Simulation summary

DFT-PBEsol predicts that orthorhombic ordered NbAs$_{0.125}$P$_{0.875}$ (space group Cmm2) (+1.6% (010) biaxial strain, out-of-plane dimension fixed) (remark: without LO-TO splitting) has a top zone-centre optical mode of 383 cm⁻¹.

DFT (LDA) predicts that orthorhombic ordered Mg$_{0.5}$Zn$_{0.5}$O (space group Pmn2$_1$) (remark: doubtful: it includes the strain energy of another functional's geometry) has a formation energy of -2.28 eV per atom.

DFT-PBEsol gives orthorhombic B$_4$Al$_2$N$_3$P$_3$ (space group C222) (remark: without LO-TO splitting) a top zone-centre optical mode of 870 cm⁻¹.

optB88-vdW predicts that Ir2NiAu2 (space group R-3m) (on the lattice of Ir2Cu2Ni) has a near-Fermi-level density of states (DOS, window half-width ≈ 0.2 eV) of 0.834 states/eV per atom.

DFT-PBEsol predicts that Cu4ZnAl (space group C2/m) (+1.5% biaxial strain in the (100) plane, other dimensions held) has a near-Fermi-level density of states (DOS, window half-width ≈ 0.2 eV) of 0.276 states/eV per atom, a strain energy E$_s$ of 5.248 meV atom⁻¹ and a mean in-plane normal stress in the tension-positive convention of 4.468 GPa.

r2SCAN+D3(BJ) predicts that rhombohedral InNaLi$_2$Cl$_6$ (space group R3) (ε$_{biax}$ = -0.8% in the (10$\bar{1}$0) plane) has a strain energy E$_s$ of 0.454 meV atom⁻¹ and a mean in-plane normal stress in the tension-positive convention of -0.430 GPa.

MACE-MPA-0+D3(BJ) (machine-learned potential) gives rhombohedral Sb$_4$Se$_3$ (space group R$\bar{3}$m) (uniaxial strain ∥ [1$\bar{1}$00]: -1%) (remark: without LO-TO splitting) a top zone-centre optical mode of 178 cm⁻¹.

DFT-PBEsol predicts that trigonal Ru$_4$TaCN$_4$ (space group P3m1) has a formation energy of 0.27 eV per atom.

DFT (r2SCAN) gives tetragonal CoFeBaP$_2$ (space group I$\bar{4}$m2) a volume of 17.6 A^3/atom.

DFT-PBEsol predicts that trigonal W$_3$V$_2$TaC$_3$ (space group P3m1) has a bulk modulus of 287 GPa.

hybrid DFT (HSE06) gives tetragonal AlMnW (space group I4mm) a volume of 13.3 A^3/atom.

DFT-PBEsol predicts that HfSnO4 (space group P21/c) has a Hill-averaged shear modulus G$_H$ of 94.73 GPa, a Young's modulus (Voigt–Reuss–Hill average) of 246.9 GPa, a polycrystalline Poisson's ratio ν (Hill average) of 0.303, a polycrystalline longitudinal sound velocity of 6.427 km s⁻¹ and a S-wave velocity of the polycrystalline material of 3.415 km s⁻¹.

DFT-PBEsol predicts that hexagonal MoO$_3$ (space group P6$_3$) (ε$_{biax}$ = +1.2% in the (10$\bar{1}$0) plane) (remark: without LO-TO splitting) has a top zone-centre optical mode of 964 cm⁻¹. Experiment gives unstrained MoO3 (alpha, orthorhombic layered, Pnma) a highest zone-centre phonon of 992 cm⁻¹ (300 K, micro-Raman).

PBEsol+DMFT gives trigonal TiCrSi$_3$C$_5$ (space group P3m1) (ε$_{biax}$ = -1% in the (0001) plane) a maximum long-time d-shell magnetic moment in the paramagnetic phase of 1.761 μB and a highest instantaneous on-site magnetic moment of the d electrons of 2.399 μB.

HISS predicts that BAl3N2P2 (space group P3m1) has a near-Fermi-level density of states (DOS, window half-width ≈ 0.2 eV) of 0.067 states/eV per atom.

rVV10 predicts that monoclinic ordered Hf$_{0.2}$Zr$_{0.8}$S$_2$ (space group C2/m) has a formation energy of -1.70 eV per atom.

DFT-PBEsol predicts that orthorhombic In$_3$Zn$_3$Pt$_2$PdZr$_3$ (space group Imm2) (pressure: 5 GPa) has a volume of 16.9 A^3/atom.

PET-OMAD-S (machine-learned potential) gives tetragonal Hg$_2$CdSeTe$_2$ (space group I$\bar{4}$m2) a C$_{44}$ of 19.18 GPa, a polycrystalline Poisson's ratio ν (Hill average) of 0.360, a polycrystalline longitudinal sound velocity of 2.901 km s⁻¹, a S-wave velocity of the polycrystalline material of 1.357 km s⁻¹ and a Debye temperature from elastic constants of 142.5 K.

MACE-MPA-0 (machine-learned potential) gives rhombohedral ordered In$_{1.5}$Al$_{0.5}$Se$_3$ (space group R3) (remark: without LO-TO splitting) a top zone-centre optical mode of 223 cm⁻¹.

r2SCAN+SOC predicts that orthorhombic Ga$_2$PdLaSi (space group Imm2) has a volume of 19.0 A^3/atom.

PET-OMAD-S (machine-learned potential) gives tetragonal Hg$_3$BeS$_4$ (space group I$\bar{4}$2m) (ε$_{biax}$ = +1% in the (001) plane) a strain energy E$_s$ of 0.864 meV atom⁻¹ and a mean in-plane normal stress in the tension-positive convention of 0.632 GPa.

r2SCAN+rVV10 predicts that trigonal Zr$_3$Ti$_2$S$_4$Se$_6$ (space group P3m1) has a C$_{44}$ of 11.77 GPa and a polycrystalline Poisson's ratio ν (Hill average) of 0.221.

AM05 gives orthorhombic CuSbSe$_2$ (space group Pnma) (in the unit cell of CuSbS$_2$) a theoretical band gap of 0.30 eV. Experiment gives unstrained CuSbSe2 (Pnma) an optical gap of 1.05 eV.

rev-vdW-DF2 predicts that HfGa7 (space group Fm-3m) has a formation energy of -0.14 eV per atom.

GAM gives triclinic ordered TaAs$_{0.25}$P$_{1.75}$ (space group P1) a ΔH$_{mix}$ relative to TaP$_2$ (C2/m) and TaAs$_2$ (C2/m) of 5.997 meV atom⁻¹.

hybrid DFT (HSE06) predicts that orthorhombic Ca$_3$GeO (space group Imma) has a volume of 21.0 A^3/atom. Experimentally, Ca3GeO (Pm-3m) has a volume of 21.14 Å³/atom (diffraction).

PET-MAD-S 1.6 (machine-learned potential) gives tetragonal ordered Mo$_{0.5}$W$_{1.5}$Ta (space group P4/mmm) a Hill-averaged shear modulus G$_H$ of 78.52 GPa, a Young's modulus (Voigt–Reuss–Hill average) of 207.8 GPa, a C$_{11}$ of 298.5 GPa, a C$_{12}$ of 147.8 GPa, a C$_{13}$ of 145.1 GPa and a C$_{33}$ of 288.0 GPa.

hybrid DFT (HSE06) gives SrHgF4 (space group P4/mmm) (on the lattice of CaHgF4) a theoretical band gap of 4.51 eV.

SOGGA gives tetragonal Ir$_2$ZrCa (space group P4/mmm) (ε$_{biax}$ = -1.5% in the (001) plane) a strain energy E$_s$ of 6.955 meV atom⁻¹ and a mean in-plane normal stress in the tension-positive convention of -3.854 GPa.

GFN1-xTB (tight binding) gives alpha-Ti a volume of 18.3 A^3/atom. Experiment gives it a volume of 17.66 Å³/atom (diffraction).

SCAN+rVV10 predicts that orthorhombic MoScN$_3$ (space group Ama2) has a theoretical band gap of 0.94 eV.

hybrid DFT (HSE06) gives SrCaPt2Ge2Si4 (space group Amm2) a volume of 18.7 A^3/atom.